Calculated properties

PBEsol run on GaIn5N3Sb3 (Pmm2, #25) finished: DOS near EF (about ±0.4 eV) = 0.253 states/eV per atom
rMS-RPBEl run on Au5Rh3 (I-4m2, #119) finished: DOS near EF (about ±0.2 eV) = 1.089 states/eV per atom
HSE06 run on ordered Mg0.5Zn0.375Cd0.125Se (C2, #5), uniaxially strained by +1.5% along [001] finished: atomic volume = 25.5 Å^3/atom
PET-OMat-S (machine-learned potential) run on Ba2Bi2Sn (Cmc21, #36) finished: atomic volume = 41.8 Å^3/atom
LDA run on HfMoS3Te (P3m1, #156) finished: DOS near EF (about ±0.2 eV) = 0.432 states/eV per atom
BEEF-vdW run on GaLuO3 (Pm-3m, #221) finished: formation energy per atom = -2.34 eV/atom
PET-OMat-S (machine-learned potential) run on BeGe2MgP4 (I-4, #82), keeping the MgBeSi2P4 lattice finished: K0 = 90 GPa
LDA run on boron subarsenide (AsB6), strained +2.25% in shear between [0001] and [11-20] finished: strain energy = 2.567 meV/atom, stress in shear = 4.087 GPa
r2SCAN0 run on ordered Sn0.25Ge0.75Se0.75Te0.25 (Amm2, #38), (100) in-plane biaxial strain of +2%, no out-of-plane cell relaxation finished: computed lowest direct bandgap = 1.386 eV, median energy of optical transitions = 2.692 eV
PBEsol run on Bi4Hg5Sr (P-3m1, #164) finished: DOS near EF (about ±0.2 eV) = 0.360 states/eV per atom
r2SCAN run on BF5Pb (Pmn21, #31) finished: atomic volume = 12.3 Å^3/atom
SevenNet-0 (machine-learned potential) run on B2O6PtSr (R-3, #148), (0001) in-plane biaxial strain of -3.6%, no out-of-plane cell relaxation finished: strain energy = 29.91 meV/atom, mean in-plane normal stress in the tension-positive convention = -11.91 GPa
PBEsol run on PbSnTe2 (Pmmm) finished: atomic volume = 32.1 Å^3/atom
v2-sregTM run on AuNi4Sn (C2/m, #12), keeping the Ni4CuSn lattice (remark: doubtful: the average over energy may be far from the value at the Fermi level itself, and can even change the other way) finished: DOS near EF (about ±0.2 eV) = 0.805 states/eV per atom
PBEsol run on Hf6Pb2Rh (P-62m, #189), uniaxially strained by -1% along [0001] (remark: doubtful) finished: strain energy = 0.617 meV/atom
evGW0@r2SCAN run on HfSeTe (I212121, #24) finished: computed bandgap energy = 2.62 eV
r2SCAN run on GaSbSc2 (Cmcm, #63), uniaxial [001] strain of -3.6%, laterally clamped finished: mean NN distance = 2.776 Å, first-shell Sc bond distance (max.) = 3.225 Å
evGW0@r2SCAN run on Cl2Hg (P-3m1, #164) finished: computed lowest direct bandgap = 4.141 eV; vs observed: Cl2Hg (Pnma): band gap 4.4 eV
PBEsol run on willemite-II N4Si3, biaxially strained by +1% in the (001) plane finished: lowest zone-centre optic mode frequency (negative when imaginary) = 269.8 cm⁻¹, ⟨ε∞⟩ = 4.754, zero-frequency electronic refractive index (directional average) = 2.180, optical birefringence (extraordinary minus ordinary) = -0.008; vs observed: unstrained N4Si3 (amorphous): electronic permittivity 4.2, refractive index 2.05 (infrared)
PBEsol run on KCaHgSb (P-43m), on the lattice of KBaHgSb finished: Poisson's ratio (Hill) = 0.165, polycrystalline longitudinal sound velocity = 2.428 km/s, transverse sound velocity vt of the polycrystalline aggregate = 1.538 km/s, Debye characteristic temperature from elastic data = 154.5 K
LDA run on rhombohedral AgBiSe2 (R-3m), at 3 GPa (remark: doubtful: the gap is so narrow that the bands may be crossed or inverted) finished: computed lowest direct bandgap = 0.828 eV
HSE06 run on ordered Sn1.5Ge1.5Cl8 (P1, #1) finished: average electron effective mass = 1.43 m_e
LDA run on CO2 (Pbcn), at 4 GPa finished: atomic volume = 10.7 Å^3/atom; vs observed: CO2 (Pa-3) at ambient pressure: volume 14.82 Å³/atom (150 K, diffraction)
PBEsol run on Co2MoNbRu2 (Cm, #8), biaxially strained by -1% in the (001) plane finished: computed bandgap energy = 0.00 eV
PBEsol run on KN3O6Zn (R3, #146), keeping the KCdN3O6 lattice finished: mean NN distance = 1.493 Å, average Zn-site bond length (9 nearest neighbors) = 2.513 Å
HSE06 run on CdH12O9Te (R3, #146), pressure: 1.5 GPa finished: a = 9.178 Å, unit-cell edge length c = 8.816 Å, density = 3.068 g/cc, mean NN distance = 1.163 Å, minimum distance from Cd to its nearest neighbors = 2.279 Å, first-shell Cd bond distance (max.) = 2.318 Å
MGGAC run on B4Mn3Mo (Pm, #6) finished: DOS near EF (about ±0.2 eV) = 0.250 states/eV per atom, spin polarization near EF = 11.06 %, largest local spin magnetic moment μ_spin = 2.808 Bohr magnetons
PBEsol run on UBi2 (P4/nmm) (remark: not the ground state) finished: net magnetization = 0.67 μB/atom
HSE06 run on CuGeP3Si (Cm, #8), Cm ordering, 57% unlike pairs finished: DOS near EF (about ±0.4 eV) = 0.070 states/eV per atom
PET-MAD-S 1.6 (machine-learned potential) run on TaMoCN (P3m1), P3m1 order with 19% unlike pairs finished: C44 = 186.7 GPa, maximum phonon frequency at Γ (simulation cell) = 665.8 cm⁻¹, energy difference ΔE with respect to the P3m1 arrangement having 12% dissimilar-atom pairs = -7.190 meV/atom, Poisson's ratio (Hill) = 0.252, polycrystalline longitudinal sound velocity = 6.621 km/s, transverse sound velocity vt of the polycrystalline aggregate = 3.813 km/s
HSE06 run on In3S6Sc (R-3, #148), biaxially strained by -0.5% in the (10-10) plane finished: computed lowest direct bandgap = 2.273 eV
HSE06 run on Cs5CuO2Te (P4/mmm, #123) finished: computed bandgap energy = 1.93 eV